formula & space group & method & result & measured \\
\hline
CdSnO3 & Pnma & hybrid DFT (HSE06) & calculated direct gap Eg^dir 2.57 eV & band gap = 3.0 eV (powder) \\
RbFeO2 & P212121 & r²SCAN+U & calculated direct gap Eg^dir 3.66 eV & - \\
AuCl & P21/m & hybrid DFT (HSE06) & calculated direct gap Eg^dir 3.41 eV & - \\
monoclinic Mg(OH)2·H2O & C2, monoclinic & r²SCAN+D3 & calculated direct gap Eg^dir 4.35 eV & - \\
RbLu2TaO6 & P21 & hybrid DFT (HSE06) & calculated direct gap Eg^dir 5.72 eV & - \\
vacancy-ordered double perovskite Rb2SnBr6 & Fm-3m & hybrid DFT (HSE06) & calculated direct gap Eg^dir 2.22 eV & - \\
Mg3Be2Zr2N6 & R-3m & hybrid DFT (HSE06) & calculated direct gap Eg^dir 2.90 eV & - \\
orthorhombic CsAlPoTe & I212121, orthorhombic & HSEsol & calculated direct gap Eg^dir 2.40 eV; D_calc 5.17 g/cc; energy above the convex hull of competing phases 59 meV per atom & - \\